First-principles data

With LAK, we obtain for TiAuIn2 [P4/mmm] a density of states within about 0.2 eV of the Fermi level of 0.552 states/eV per atom and a mean Fermi velocity of 4.474 10⁵ m/s.
With RPA@r2SCAN, we obtain for trigonal Re2SSeTe2 [P3m1] an energy of formation of -0.01 eV per atom.
Calculations on rhombohedral Co4Ga3Ge [R3] with DFT-LDA yield a density of states within about 0.2 eV of the Fermi level of 0.950 states/eV per atom and a largest spin moment on one atom of 0.000 μB.
Calculations on tetragonal BaPbHfNbO6 [P4/nmm] with vdW-DF3-opt1 (remark: doubtful: it includes the strain energy of another functional's geometry) yield an energy relative to the F-43m order of 3.871 meV/atom.
With SG4, we obtain for Pb5SnSe6 [P-3m1] (+3% uniaxial strain along [0001], other dimensions held) an energy relative to the unstrained cell of 5.583 meV/atom and a uniaxial stress, positive in tension of 2.156 GPa.
Calculations on monoclinic Cu3Fe2Co [Pm] with mTASK yield a density of states within about 0.2 eV of the Fermi level of 0.520 states/eV per atom, a spin polarisation near the Fermi level of -49.08 % and a largest spin moment on one atom of 2.925 μB.
With r2SCAN+rVV10, we obtain for TaSnPtS6 [P3m1] a volume of 20.6 Å³ per atom.
With DFT (PBEsol), we obtain for HfTiPt3Ni3 [Fmmm] (at 1.5 GPa) a volume of 13.6 Å³ per atom.
With DFT (PBEsol), we obtain for Hf2SnV2S10 [P-3m1] a net moment of 0.14 μB per atom.
Calculations on orthorhombic SrGeOSe2 [P2_12_12_1] with HSE06 hybrid DFT yield a computed band gap of 3.44 eV. Experiment gives it a band gap of 3.16 eV (UV-vis diffuse reflectance).
Calculations on cubic NbO [Pm-3m] with WC yield a density of states within about 0.2 eV of the Fermi level of 0.373 states/eV per atom.
Calculations on orthorhombic Mn2Al3Ga3 [C222] (-2.4% isotropic strain within the (001) plane) with HSE06 hybrid DFT (remark: doubtful) yield an energy relative to the unstrained cell of 8.118 meV/atom and a mean in-plane stress, positive in tension of -3.280 GPa.